DFT results

r2SCAN0 predicts that Cu2CoSnS4 [I-42m] has a calculated direct band gap of 2.64 eV.

r2SCAN+D3 predicts that Hg7InS6Cl5 [P-1] has an a of 7.422 Å, a b-axis lattice constant of 10.436 Å, a c-axis length of 13.779 Å, a lattice angle α of 108.93 °, a lattice parameter β of 105.11 ° and a unit-cell parameter γ of 93.78 °.

HISS predicts that Cs₂CdGe₃S₈ [P2₁2₁2₁] (at the r2SCAN+rVV10 geometry) has a calculated direct band gap of 3.89 eV. Experimentally, it has a band gap of 3.38 eV (orthorhombic).

B3LYP predicts that cubic perovskite cesium calcium chloride [Pm-3m] (at the r2SCAN+rVV10 geometry) has a calculated energy band gap of 7.19 eV.

r2SCAN meta-GGA gives spinel CoCr2O4 [Fd-3m] a ΔE_f of -2.13 eV per atom. In experiments on it, the formation enthalpy is -1437.5 kJ/mol (298.15 K).

revPBE predicts that diamond-cubic Ge [Fd-3m] has a TO phonon frequency at Γ of 268 cm-1 and a long-wavelength LO phonon frequency ω_LO of 268 cm-1. Experimentally, Ge (Fd-3m) has a zone-centre TO phonon of 9.02 THz (diamond) and a zone-centre LO phonon of 301 cm⁻¹ (300 K).

r2SCAN0 gives CsBi₄Te₆ (cesium bismuth telluride) [C2/m] (at the r2SCAN+rVV10 geometry) a calculated energy band gap of 1.36 eV. In the lab, CsBi4Te6 (C2/m) shows a band gap of 0.08 eV (approximate).

DFT-LDA gives chalcopyrite silver indium telluride a volume per atom of 31.9 Å³/atom. When AgInTe2 (I-42d) is measured, the volume is 33.02 Å³/atom (diffraction).

GGA-PBEsol predicts that NaAsS2 [P21/c] has a volume per atom of 22.7 Å³/atom. When it is measured, the volume is 23.00 Å³/atom (diffraction).

PBE0 predicts that NaB₃O₅ (sodium triborate) [P2₁/c] has a calculated energy band gap of 7.80 eV.

r2SCAN with its own U and V gives PdTe₂ (palladium ditelluride) [P-3m1] (at the r2SCAN+rVV10 geometry) a calculated energy band gap of 0.00 eV. Experimentally, it has a band gap of 0 eV (C6, a metal, no gap).

LAK predicts that tetragonal potassium copper fluoride [I4/mcm] has a spin moment per Cu atom of 0.77 Bohr magnetons. When it is measured, the ordered moment is 0.49 μB (for Cu, neutron diffraction).